DFT results

compound; space group; case; functional; remark; result; experiment
As1 Au1 Bi1; P2₁3; (001) facet, 6.6 Å slab; BEEF-vdW; doubtful: it includes the strain energy of another functional's geometry; surface formation energy 0.35 J/m^2; -
MgAgZn2; I4/mmm; Au substituting for Zn, 1 in 16; r2SCAN+SOC; doubtful: it includes the strain energy of another functional's geometry; substitution energy E_sub -0.96 eV; -
Cr1 Cu2 Se4; P4̄2m; -; r2SCAN+rVV10; -; mean atomic volume 22.3 Å³/atom; -
ordered InP₀.₂₅Sb₀.₇₅; R3m; (112̄0) facet, 11.2 Å slab; r2SCAN meta-GGA; -; surface formation energy 0.42 J/m^2; -
pyrochlore calcium pyroantimonate; -; substitutional bismuth impurity at the antimony site, on 1 of 8 sublattice sites; HISS; doubtful; calculated largest energy gap near the Fermi level 1.639 eV; undoped Ca2Sb2O7 (Imma): band gap 3.6 eV (powder)
N1 P3 V5; P6₃/mcm; -; HSE06 hybrid DFT; -; mean density of states in a window of roughly ±0.4 eV centred on E_F 0.581 states/eV per atom; -
Lu2Te3; R-3; (11-20) surface, 14.6 Å film; PET-OMAD-S (machine-learned potential); -; surface formation energy 0.46 J/m^2; -
Sc1 Se1 Zr1; -; (101)-oriented slab, ~10 Å thick, indexed on the ordered crystal's axes; DFT (PBEsol); -; E_vac − E_F 3.47 eV; -
Si2N2O; Cmc21; -; evGW@r2SCAN; -; "calculated largest energy gap near the Fermi level 7.759 eV; calculated E_LUMO − E_HOMO 7.759 eV"; -
Al1 Mo1 Ti1 W1; F4̄3m; (110) facet, 6.6 Å slab; rev-vdW-DF2; doubtful: it includes the strain energy of another functional's geometry; surface formation energy 2.43 J/m^2; -
Gd1 O6 Ru1 Sr2; P2₁/c; neutral strontium antisite on the gadolinium site, 40-atom supercell; PBEsol+DMFT; not the ground state; "highest long-lived on-site d-electron moment in the paramagnetic (PM) phase 2.282 Bohr magnetons; maximum short-time (τ = 0) d-shell moment 2.626 Bohr magnetons"; -
gallium (Ga); Cmcm; (110) facet, 7.9 Å slab; SOGGA; doubtful: it includes the strain energy of another functional's geometry; surface formation energy 0.56 J/m^2; Ga (Cmce): mean surface energy 0.77 J/m² (293 K)
Au4Cu; I4/m; (100) surface, 12.8 Å film; EAM (force field); -; surface formation energy 1.73 J/m^2; Cu0.2Au0.8 (alloy): mean surface energy 1.14 J/m² (1123 K)
Ca1 Ga1 Zn3; I4mm; (100) facet, 4.2 Å slab; HSE06 hybrid DFT; -; mean density of states in a window of roughly ±0.2 eV centred on E_F 0.481 states/eV per atom; -
C11b Ti₂Pd; -; substitutional tungsten impurity at the palladium site, on 1 of 9 sublattice sites; r2SCAN meta-GGA; -; mean density of states in a window of roughly ±0.4 eV centred on E_F 0.748 states/eV per atom; -
Ni5 Pd1; P6̄m2; (112̄0) facet, 6.3 Å slab; vdW-DF-C09; -; net magnetization 0.63 μ_B/atom; -
Ni2 Si2 Zr1; I4/mmm; substitutional niobium impurity at the zirconium site, on 1 of 5 sublattice sites; r2SCAN meta-GGA; -; "a 3.711 Å; cell parameter along the c axis 9.724 Å; mean dopant-site bond length (CN = 16) 2.955 Å; ΔV_atom/V_atom -1.235 %"; -
ordered Sr₀.₂Ca₀.₈S; C2/m; (100) facet, 11.6 Å slab; HISS; -; calculated E_g 2.54 eV; -
Cs2 Te3; Immm; substitutional antimony impurity at the tellurium site (4-fold site), on 1 of 21 sublattice sites; r2SCAN+rVV10; -; "calculated largest energy gap near the Fermi level 0.446 eV; calculated E_LUMO − E_HOMO 0.446 eV"; -
Pb2SeTe; I41/amd; (100) surface, 12.6 Å film; DFT (PBEsol); -; surface formation energy 0.16 J/m^2; -
Hf1 O6 V2; C2/m; (110) facet, 6.5 Å slab; AM05; doubtful: it includes the strain energy of another functional's geometry; surface formation energy 0.57 J/m^2; -
Co5 Ni2; C2/m; (001) facet, 16.2 Å slab; HSE06 hybrid DFT; doubtful: it includes the strain energy of another functional's geometry; surface formation energy 1.23 J/m^2; -
ordered W₀.₅Mo₀.₅Pt; Pm; substitutional tantalum impurity at the molybdenum site (next to 2 Mo, 8 Pt and 2 W), on 1 of 8 sublattice sites; r2SCAN meta-GGA; -; "a 5.603 Å; unit cell dimension b 4.506 Å; cell parameter along the c axis 5.605 Å; mean dopant-site bond length (CN = 12) 2.796 Å; ΔV_atom/V_atom 0.446 %"; -
Ba3Si2GeO9; R-3m; -; SevenNet-0 (machine-learned potential); doubtful: the cell and its end members may not have kept one structure; formation energy referenced to the R3̄m phases of BaSiO₃ and BaGeO₃ 37.88 meV per atom; -
Ba6 Ga5 N1; R3̄c; substitutional tin impurity at the gallium site (4-fold site), on 1 of 10 sublattice sites; PET-MAD-S 1.6 (machine-learned potential); -; substitution energy E_sub -0.23 eV; -
Bi2 Hg1 Sn1; -; (112̄0)-oriented slab, roughly 9 Å in thickness, a {110} face of the cubic parent, outermost mercury substituted with magnesium; DFT (PBEsol); -; "mean NN distance 3.017 Å; vertical height h between the lowest and highest atoms 6.980 Å; d_NN between a substituted site and the rest of the film 2.988 Å"; -
orthorhombic CaVO₃; Pnma; -; PBEsol+DMFT; -; calculated E_g 0.00 eV; -
Ba4 Ni1; Fdd2; -; vdW-DF2; -; mean density of states in a window of roughly ±0.4 eV centred on E_F 1.018 states/eV per atom; -
lithium platinate (Li₂PtO₃); C2/m; (010) facet, 4.5 Å slab; HISS; doubtful: the run may have ended in a false, metastable or unconverged electronic or spin state; calculated E_g 0.00 eV; bulk Li2PtO3 (C2/m): band gap 2.3 eV (UV-visible reflectance)
Ag2 Au1 La6; P3̄m1; -; PET-OMAD-S (machine-learned potential); -; "elastic stiffness constant C44 2.76 GPa; Voigt-Reuss-Hill Poisson ratio ν_VRH 0.438; longitudinal acoustic velocity (polycrystalline average) 2.525 km/s; aggregate shear-wave velocity V_S 0.841 km/s; elastic Debye temperature θ_D 93.17 K"; -
Cd1 Hg1 Mg1 S3; Cm; substitutional aluminum impurity at the mercury site (site 2 of 2), on 1 of 4 sublattice sites; r2SCAN+D4; -; "calculated largest energy gap near the Fermi level 1.498 eV; calculated E_LUMO − E_HOMO 0.000 eV"; -
copper germanide (Cu₃Ge); Pm3̄m; (311) facet, 6.6 Å slab; r2SCAN meta-GGA; -; surface formation energy 1.29 J/m^2; -